Crystal; Symmetry; System; Functional; Remark; Result; lab value
ErNi2B2C; I4/mmm; -; GGA-PBEsol; -; largest local spin magnetic moment μ_spin 2.543 Bohr magnetons; -
Na2Fe2B2O7; #163; -; r²SCAN; -; largest local spin magnetic moment μ_spin 3.980 Bohr magnetons; -
TiNbO4; I-4m2; -; HSEsol; -; largest local spin magnetic moment μ_spin 0.491 Bohr magnetons; -
PbNiBO4; Ccc2; -; r²SCAN; -; largest local spin magnetic moment μ_spin 1.820 Bohr magnetons; -
MnS; #194; -; GGA-PBEsol; -; largest local spin magnetic moment μ_spin 2.838 Bohr magnetons; MnS (α, Fm-3m): ordered moment 5 μB (for Mn, low temperature, neutron diffraction)
KNa2VO3; #62; -; PBE+U; -; largest local spin magnetic moment μ_spin 1.820 Bohr magnetons; -
Y3Co6Al2; Im-3m; -; GGA-PBE; -; largest local spin magnetic moment μ_spin 0.880 Bohr magnetons; -
GdRu4In2Sn4; #121; -; PBE+U; -; largest local spin magnetic moment μ_spin 6.930 Bohr magnetons; -
Sn2VO4; #135; -; PBE+U; -; largest local spin magnetic moment μ_spin 1.090 Bohr magnetons; -
Li5VO5; #15; -; PBE+U; -; largest local spin magnetic moment μ_spin 0.000 Bohr magnetons; -
O3-NaCrO2; R-3m; on the lattice of NaGaO2; LDA; -; largest local spin magnetic moment μ_spin 3.036 Bohr magnetons; -
LiErSe2; #166; +2.4% biaxial strain in the (0001) plane, other dimensions held; PBE+U; -; largest local spin magnetic moment μ_spin 2.988 Bohr magnetons; -
CdCoO2; #65; -; GGA-PBE; -; largest local spin magnetic moment μ_spin 2.454 Bohr magnetons; -
Y3NiAlS7; #173; spins ferromagnetic; LDA; -; largest local spin magnetic moment μ_spin 1.118 Bohr magnetons; -
Ba5Fe2Cr3O14; Cm; -; r²SCAN; -; largest local spin magnetic moment μ_spin 3.890 Bohr magnetons; -
Na4Ti3V2O12; P-3; -; PBE+U; -; largest local spin magnetic moment μ_spin 1.050 Bohr magnetons; -
CuMnSb; #119; -; WC; -; largest local spin magnetic moment μ_spin 3.875 Bohr magnetons; CuMnSb (cubic half-Heusler, F-43m): ordered moment 3.9 μB (for Mn)
LiCr2InF8; I422; spins ferromagnetic; GGA-PBE; -; largest local spin magnetic moment μ_spin 3.036 Bohr magnetons; -
Ti3VO8; #8; -1.5% biaxial strain in the (001) plane, other dimensions held; GGA-PBE; -; "largest local spin magnetic moment μ_spin 0.874 Bohr magnetons; strain-induced change in total energy 7.680 meV atom⁻¹; half-trace of the in-plane stress tensor (compression negative) -6.445 GPa"; -
FeC2N2S2; #2; +1.6% biaxial strain in the (001) plane; optB88-vdW; -; largest local spin magnetic moment μ_spin 1.859 Bohr magnetons; unstrained FeC2N2S2 (C2/m): ordered moment 4.95 μB (for Fe, 10 K, neutron powder diffraction)
CdCl2-type NiCl2; -; -4.5% biaxial strain in the (0001) plane; B3LYP; -; largest local spin magnetic moment μ_spin 1.561 Bohr magnetons; unstrained NiCl2 (R-3m): ordered moment 2.11 μB (for Ni)
VO; #166; +0.5% uniaxial strain along [0001]; PBE+U; -; "largest local spin magnetic moment μ_spin 2.509 Bohr magnetons; strain-induced change in total energy -0.003 meV atom⁻¹; uniaxial stress σ (positive in tension) 0.848 GPa"; -
MnS2; #58; +4.5% biaxial strain in the (001) plane; r²SCAN; -; largest local spin magnetic moment μ_spin 3.069 Bohr magnetons; unstrained MnS2 (pyrite, Pa-3): ordered moment 5 μB (for Mn)
LiTi2VF11; C2/m; -; PBE+U; -; largest local spin magnetic moment μ_spin 2.560 Bohr magnetons; -
MgScV3O8; #9; -; r²SCAN; -; largest local spin magnetic moment μ_spin 1.680 Bohr magnetons; -
CuFe2O4; #227; -; GGA-PBEsol; doubtful; largest local spin magnetic moment μ_spin 1.326 Bohr magnetons; -
CrVO4; I41md; -; WC; -; largest local spin magnetic moment μ_spin 2.042 Bohr magnetons; CrVO4 (Cmcm): ordered moment 2.1 μB (for Cr, 4.2 K)
CoF2; P42/mnm; -; GGA-PBEsol; -; largest local spin magnetic moment μ_spin 2.558 Bohr magnetons; ordered moment 2.57 μB (rutile, powder, for Co, neutron diffraction)
Hf2TiVO8; P2/m; +4.5% shear strain between [001] and [010]; GGA-PBE; -; "largest local spin magnetic moment μ_spin 0.999 Bohr magnetons; strain-induced change in total energy 8.067 meV atom⁻¹; σ_shear 4.959 GPa"; -
RbMnMo2O8; #12; -; PBE+U; -; largest local spin magnetic moment μ_spin 3.820 Bohr magnetons; -
LiNiHf2F11; #12; -; r²SCAN; -; largest local spin magnetic moment μ_spin 1.790 Bohr magnetons; -
VZnAl4; #182; -; GGA-PBE; -; largest local spin magnetic moment μ_spin 1.340 Bohr magnetons; -